1. ordered AlP0.5As0.5(11-20) surface [R3m, #160], 6.0-Å-thick slab: LDA ionization potential 5.6 eV
2. SrI2 [Pnma], S substituting for I (3-fold site), 1 in 16: GGA-PBE net spin moment of the cell 1 μB
3. ordered Ga0.5Al0.5N(010) surface [Pmc21, #26], 16.5-Å-thick slab: GGA-PBE surface energy 1.6 J/m²
4. hcp Y [P63/mmc], (0001) surface, 11.1 Å film: WC density of states within about 0.2 eV of the Fermi level 2.438 states/eV per atom
5. BiZnCaF(100) surface [P4/nmm, #129], 8.4-Å-thick slab: r²SCAN mean distance to the nearest neighbour 2.454 Å, distance between the film's outermost nuclei 6.991 Å, shortest distance between two atoms 2.186 Å
6. A15 IrTi3, Fe(Ir) center, 1 out of 8: r²SCAN density of states within about 0.4 eV of the Fermi level 1.251 states/eV per atom
7. wurtzite GaN [P63mc], (10-10) surface, 11.0 Å film: r²SCAN (remark: doubtful: it includes the strain energy of another functional's geometry) surface energy 1.9 J/m²
8. In2LaN3 [P-3m1, #164], N(i)^× center, supercell of 24 atoms: r2SCAN+D4 (remark: doubtful) net spin moment of the cell 0.918 μB
9. ordered Mg0.5Zn0.5Br1.5Cl0.5 [P-1, #2]: PBE0 calculated band gap 5.5 eV
10. Pb6SeS5 [C2/m]: GGA-PBE lattice constant a 7.401 Å, lattice constant b 12.82 Å, lattice constant c 7.402 Å, β of the conventional cell 109.5 °
11. body-centered cubic molybdenum(001) surface, 6.3-Å-thick slab: WC work function 3.9 eV [lab value: work function 4.53 eV (bcc, single crystal, (001) face)]
12. WSSe, two-dimensional crystal: GGA-PBE (remark: doubtful) ionization potential 5.8 eV
13. FeMoP [Pnma, #62]: GGA-PBEsol volume 12 Å³ per atom
14. rutile GeO2 [P42/mnm], (100) surface, 8.9 Å film: r²SCAN (remark: doubtful: it includes the strain energy of another functional's geometry) surface energy 1.2 J/m²
15. silicon-III(110) surface, slab thickness 9.4 Å, H-passivated: RPBE (remark: doubtful: it includes the strain energy of another functional's geometry) surface energy relative to the bulk and H2 molecules 0.141 J/m²
16. GeTi2O6(001) surface [C2, #5], 11.9-Å-thick slab: GGA-PBEsol electron affinity 3.6 eV
17. Cd5HgS6 [Cm], (010) surface, 12.6 Å film: PET-MAD-S 1.6+D3(BJ) (machine-learned potential) surface energy 0.6 J/m²
18. Al7As4Sb3 [R3m], neutral Al vacancy (site 2 of 7), 42-atom cell, from the pure elements: GGA-PBEsol formation energy 2.0 eV
19. tantalum pentoxide (Ta2O5) [Pmmn, #59], (010) slab, 13.1-Å-thick slab: HSE06@PBE calculated smallest direct gap 3.897 eV [lab value: bulk Ta2O5 (Amm2): band gap 4.0 eV (powder, diffuse reflectance)]
20. ordered SnS1.75Se0.25 [Cm, #8], two-dimensional crystal, 1L: PBE+D3 formation energy -0.3 eV per atom
21. beta-tin nitride: PET-OMat-S (machine-learned potential) lowest optical phonon at the zone centre (negative if imaginary) -146.7 cm⁻¹
22. FeCo2 [P-3m1], (0001) surface, 6.2 Å film: PET-OMat-S (machine-learned potential) surface energy 2.1 J/m²
23. HfSeTe, I(Te) center in a sheet, 14.3% I doping: GGA-PBE (remark: doubtful) net spin moment of the cell 0.000 μB, largest spin moment on one atom 0.000 μB
24. NbTaHfN3 [P21/m, #11]: GGA-PBEsol lattice constant a 5.510 Å, lattice constant b 3.091 Å, lattice constant c 7.622 Å